PET-OMat-S+D3(BJ) (machine-learned potential) predicts that C$_6$H$_{16}$CoN$_{10}$O$_8$ (P$\bar{1}$) (under biaxial strain of +1.2% in the (001) plane) has a cell volume per atom of 9 Å³ per atom. Experimentally, unstrained C6H16CoN10O8 (P-1) has a volume of 8.76 Å³/atom (193 K, diffraction).
DFT (PBEsol) predicts that calcite-type CdCO$_3$ has a cell volume per atom of 11 Å³ per atom. Measurements on it find a volume of 11.39 Å³/atom (diffraction).
MACE-MPA-0 (machine-learned potential) gives Mg$_3$Al$_2$O$_6$ (R3m) a cell volume per atom of 11 Å³ per atom.
MN15 predicts that CsNbO$_3$ (R3m) has a cell volume per atom of 15 Å³ per atom. Experimentally, CsNbO3 (P21/c) has a volume of 18.67 Å³/atom (diffraction).
DFT (r2SCAN) gives Y2ScNi9 (R-3m) a cell volume per atom of 14 Å³ per atom.
SOGGA11 predicts that Mo$_2$CrMn (Fm$\bar{3}$m) has a cell volume per atom of 14 Å³ per atom.
DFT (r2SCAN) predicts that NpNi2Ge2 (P4/mmm) has a cell volume per atom of 16 Å³ per atom.
DFT (r2SCAN) predicts that Ba$_2$In$_5$Al$_3$ (P$\bar{4}$m2) has a cell volume per atom of 28 Å³ per atom.
hybrid DFT (HSE06) gives Rb$_2$NiCl$_5$ (I4mm) a cell volume per atom of 31 Å³ per atom.
hybrid DFT (HSE06) predicts that KBiZr$_2$O$_6$ (R3) has a cell volume per atom of 14 Å³ per atom.
DFT (r2SCAN) predicts that YCr$_2$AlO$_6$ (R3) (ordered R3 structure with 50% unlike-atom pairs) (remark: not the ground state) has a cell volume per atom of 10 Å³ per atom.
MACE-MPA-0 (machine-learned potential) gives Li3SbO4 (P-43n) a cell volume per atom of 12 Å³ per atom. When Li3SbO4 (P2/c) is measured, the volume is 9.49 Å³/atom (293 K, diffraction).
DFT (r2SCAN) predicts that La$_4$Cu$_4$O$_4$SSe$_3$ (P4mm) (+0.8% strain applied along the [110] axis) has a cell volume per atom of 18 Å³ per atom.
DFT (r2SCAN) predicts that Na$_2$BaMnP$_2$O$_8$ (P$\bar{3}$m1) has a cell volume per atom of 13 Å³ per atom.
DFT (r2SCAN) gives Ta$_5$Ga$_2$C$_3$ (R$\bar{3}$m) a cell volume per atom of 14 Å³ per atom.
PET-OMat-S+D3(BJ) (machine-learned potential) gives C$_{12}$H$_4$Cl$_4$S$_4$ (P2$_1$/c) a cell volume per atom of 15 Å³ per atom. Experiment gives it a volume of 14.94 Å³/atom (123 K, diffraction).